Simulation summary

Formula	Space group	System	Functional	Remark	Volume [A^3/atom]	expt.
WMoRuCu	Pmm2	at 10 GPa	PET-MAD-S 1.6 (machine-learned potential)	-	13.6	-
SrAg2AuGa4	I4/mmm, #139	+3.6% strain applied along the [001] axis	DFT-PBEsol	-	20.5	-
AuAl	P2_1/m, #11	+1.5% strain applied along the [001] axis	DFT-PBEsol	-	16.9	-
NbMo	Pm-3m, #221	-	HSE12s	-	16.4	-
hexagonal close-packed Ar	-	-	HSE06+D3	-	42.5	-
U3O8	P-31m, #162	-	rVV10+U	-	14.2	volume = 15.12 Å³/atom (diffraction)
GdAgO2	P6_3/mmc, #194	-	SevenNet-l3i5 (machine-learned potential)	-	17.7	-
LaNi4Al2	I4/mmm, #139	-	BEEF-vdW	-	14.9	-
Hf2TaC2N	Imm2	-	DFT (r2SCAN)	-	11.7	-
RuMnIr6	P4/mmm, #123	-	PET-OMat-S (machine-learned potential)	-	14.2	-
Hf6MoSi	Pm-3, #200	-	DFT (r2SCAN)	-	19.8	-
Ge5Si3	P-4m2, #115	-	GFN1-xTB (tight binding)	-	23.4	-
Ti2WHf3	P4/mmm	-	BEEF-vdW	-	19.6	-
C2Cl16Si6	P-1, #2	pressure: 1.5 GPa	r2SCAN+D3(BJ)	-	22.3	-
Zn4SSe3	Pmc21	-	Stillinger-Weber (force field)	-	22.1	-
RbKMoCl4Br2	C2	-1.2% uniaxial strain along [001]	MACE-MPA-0 (machine-learned potential)	-	31.6	-
NbWGe2Si2	C2/m	at 5 GPa	DFT (r2SCAN)	-	14.4	-
Ge3SnSe2Te2	P4mm, #99	-	DFT-PBEsol	-	25.3	-
Pb3Se2Te	P31m, #157	-	DFT (r2SCAN)	-	38.9	-
C8H6I4	P-1	at 4.5 GPa	r2SCAN+D3(BJ)	-	13.7	-
CH2As4	P1	-	PET-OMat-S+D3(BJ) (machine-learned potential)	doubtful: it relaxed to a cell whose proportions differ from the given one's by over 8%	18.0	-
Mn5Fe2Ni3	P4/mmm, #123	-	MEAM (force field)	-	11.8	-
Na2PtC6N6	P-31m, #162	-	DFT-PBEsol	-	17.1	-
Ir3Pb7	Im-3m, #229	-	DFT (r2SCAN)	-	24.0	-